Simulation summary

## ordered Ga$_{0.5}$Al$_{0.5}$As (space group No. 8), under uniaxial strain of +0.8% in the [100] direction
HSE06@PBE results
calculated band gap: 1.83 eV

## SnZrGe$_2$O$_8$ (space group No. 25)
HSE06@PBE results
calculated band gap: 2.28 eV

## zinc-blende BP (space group No. 216), biaxial ε$_∥$ = -2.4%, (110) plane
PBE0 results
calculated band gap: 2.18 eV
measured: unstrained BP (F-43m): band gap 2.1 eV

## hexagonal diamond Si (space group No. 194), +4.5% (0001) biaxial strain, out-of-plane dimension fixed
optB86b-vdW results
calculated band gap: 0.38 eV
measured: unstrained Si (4-layer polytype, P63/mmc): band gap 1.2 eV (optical transmission)

## ScGa$_3$O$_6$ (space group No. 8), +2.4% (001) biaxial strain, out-of-plane dimension fixed
DFT-PBEsol results
calculated band gap: 2.52 eV

## KLaTi$_2$O$_6$ (space group No. 123)
DFT-HSE06 results
calculated band gap: 3.26 eV

## ZnPbO$_2$ (space group No. 99)
HSE06@PBE results
calculated band gap: 2.94 eV

## WMoS$_2$Se$_2$, ultrathin sheet
DFT (LDA) results
calculated band gap: 1.76 eV

## In$_2$AlP$_3$ (space group No. 119)
DFT-PBE results
calculated band gap: 1.15 eV

## ordered Hf$_{0.5}$Zr$_{0.5}$Se$_2$ (space group No. 12), strained +4.5% in shear between [010] and [001]
DFT-r2SCAN results
calculated band gap: 0.28 eV

## MoVS$_4$ (space group No. 164)
r²SCAN+rVV10 results
calculated band gap: 0.00 eV

## NbMoSe$_4$, ultrathin sheet, isotropic in-plane strain of +0.8%
GFN1-xTB (tight binding) results
calculated band gap: 0.00 eV

## Co$_2$IrPd$_2$Si$_5$ (space group No. 99)
TPSS results
calculated band gap: 0.00 eV

## Al$_5$InTe$_3$Se$_3$, ultrathin sheet, isotropic in-plane strain of +2%
GLLB-SC results
calculated band gap: 2.82 eV

## Rb$_2$Pd$_3$Se$_4$ (space group No. 70)
HSE06@PBE results
calculated band gap: 1.62 eV

## ordered Ge$_{0.5}$Si$_{0.5}$O$_2$ (space group No. 20), strained +1.2% in shear between [010] and [100]
DFT-PBE results
calculated band gap: 4.07 eV

## In2PAs (space group P3m1), +1% biaxial strain in the (0001) plane
HSEsol results
calculated band gap: 0.60 eV

## Pt$_4$S$_2$SeTe$_5$ (space group No. 156)
DFT (LDA) results
calculated band gap: 0.00 eV

## BiP (space group No. 187)
DFT-r2SCAN results
calculated band gap: 0.00 eV

## HfZr$_2$TiN$_4$ (space group No. 67)
DFT-PBEsol results
calculated band gap: 0.00 eV

## ordered Si$_{2.5}$Ge$_{0.5}$N$_4$ (space group No. 6), biaxial ε$_∥$ = -2.4%, (100) plane
AM05 results
calculated band gap: 3.96 eV

## cubic perovskite BaTiO$_3$, -2.4% axial strain along [110] at fixed cross-section
GW (G0W0@PBE) results
calculated band gap: 2.98 eV
measured: unstrained BaTiO3 (Pm-3m): band gap 3.41 eV (thermal gap from high-temperature equilibrium conductivity (above 600 C), conductivity minimum vs PO2)

## cuprite Cu$_2$O, at p = 9 GPa
GW (G0W0@PBEsol) results
calculated band gap: 1.03 eV
measured: Cu2O (Pn-3m) at ambient pressure: band gap 2.1 eV (direct)

## Cs$_4$WTeO$_6$ (space group No. 143), strained +2.25% in shear between [1$\bar{1}$00] and [11$\bar{2}$0]
DFT-PBE results
calculated band gap: 2.24 eV